DFT results

- ordered GeS0.5Se0.5 [C2/m]: MACE-MPA-0 (machine-learned potential) B0 64 GPa
- B3 beryllium selenide: GFN1-xTB (tight binding) B0 88 GPa; vs measured: bulk modulus = 92.2 GPa
- boron arsenide [P-6m2]: r2SCAN+rVV10 B0 63 GPa; vs measured: BAs (zinc blende, F-43m): bulk modulus = 148 GPa
- SnSi5 [P3m1]: PBEsol B0 79 GPa
- Ni3Co [R-3m]: MEAM (force field) B0 204 GPa
- cubic perovskite CaNbO3 [Pm-3m]: PET-OMAD-S (machine-learned potential) B0 191 GPa
- GaAlSb2 [P3m1]: PET-OMAD-S (machine-learned potential) B0 49 GPa
- ordered InAs0.5Sb0.5 [P-4m2]: PBE B0 42 GPa
- NiIr3Si8 [Pmmm]: MACE-MPA-0 (machine-learned potential) B0 178 GPa
- NiCu3 [Pm-3m]: PBEsol (remark: doubtful) B0 181 GPa
- ordered In0.5Al0.5P [P3m1]: MACE-MPA-0 (machine-learned potential) B0 78 GPa
- VHf4CN4 [R3m]: SevenNet-l3i5 (machine-learned potential) B0 251 GPa
- zinc-blende indium nitride: PBEsol B0 135 GPa; vs measured: InN (wurtzite, P63mc): bulk modulus = 144 GPa (X-ray diffraction)
- ordered Hf0.4Zr0.6N [R-3m]: PBE B0 254 GPa
- L12 NiFe3: PBEsol B0 181 GPa
- Mn2FeNi9 [P4/mmm]: MEAM (force field) B0 179 GPa
- ordered SnS0.5Se0.5 [R-3m]: PBEsol B0 59 GPa
- B2NP [R3m]: PBEsol B0 223 GPa
- LiAgSbNi3O8 [R3m]: PET-OMat-S (machine-learned potential) B0 113 GPa
- AlB6N4P3 [Cm]: PET-MAD-S 1.6 (machine-learned potential) (remark: doubtful: it relaxed to a cell whose proportions differ from the given one's by over 8%) B0 120 GPa
- rock-salt AlP [Fm-3m]: RPBE B0 99 GPa; vs measured: AlP (F-43m): bulk modulus = 95 GPa
- sodium oxide [Pn-3m]: PET-OMat-S (machine-learned potential) B0 26 GPa; vs measured: Na2O (Fm-3m): bulk modulus = 55.6 GPa (synchrotron powder X-ray diffraction in a diamond anvil cell)
- AlRu2Mo [Fm-3m], in the unit cell of NbRu2Al: PBE B0 210 GPa
- CuO [F-43m]: PBEsol B0 159 GPa
- hexagonal diamond silicon [P6_3/mmc]: modified Tersoff (force field) B0 99 GPa; vs measured: Si (cubic diamond, Fd-3m): bulk modulus = 98 GPa (298 K)
- MnVZr [Imma]: MACE-MPA-0 (machine-learned potential) B0 172 GPa
- ordered Cs0.5K0.5Br [P-3m1]: PBEsol B0 13 GPa
- Zr4C3N [Pm-3m], in the unit cell of Ti4C3N: MACE-MPA-0 (machine-learned potential) B0 585 GPa
- L10 PtPd [P4/mmm]: EAM (force field) B0 269 GPa
- PdPtIr2Si4 [Pm]: PET-MAD-S 1.6 (machine-learned potential) B0 173 GPa
- InSc2YN4 [P2/m]: PBEsol B0 190 GPa
- AlCuTi [P3m1]: PBE B0 106 GPa